crystal	space group	system	functional	remark	volume [Å³/atom]	experimental value
MnCrP<sub>2</sub>S<sub>6</sub>	C2, monoclinic	+1.5% biaxial strain parallel to (001)	vdW-DF	-	22	-
Mg4ReN4	P-43m	-1.5% biaxial strain in the (001) plane	MACE-MPA-0 (machine-learned potential)	-	12	-
InGa3Sb4	I-42m	Fmm2 order	r²SCAN	-	30	-
WMo<sub>3</sub>Te<sub>8</sub> (tungsten molybdenum telluride)	Pmm2, orthorhombic	+0.8% biaxial strain parallel to (010)	rev-vdW-DF2	-	26	-
romarchite (stannous oxide)	-	+0.8% biaxial strain parallel to (001)	revPBE+D3(BJ)	-	18	unstrained SnO (P4/nmm): volume = 17.46 Å³/atom (diffraction)
KFe2Se2	I4/mmm	at 1.5 GPa	SevenNet-l3i5 (machine-learned potential)	doubtful: it relaxed to a cell whose proportions differ from the given one's by over 8%	21	-
Mo4BCP2	P-3m1	-	r²SCAN	-	13	-
YPtMg intermetallic	P-62m, hexagonal	-	r²SCAN	-	21	-
PdHg<sub>2</sub>Zn intermetallic	Pmm2, orthorhombic	+3% biaxial strain parallel to (001)	GGA-PBE	-	19	-
MoSb	P63/mmc	-	MACE-MPA-0 (machine-learned potential)	-	22	-
HfNiSi<sub>4</sub> (hafnium nickel silicide)	R-3m, rhombohedral	-	GGA-PBEsol	-	15	-
Ga5AlAs6	P3m1	-	GFN1-xTB (tight binding)	-	24	-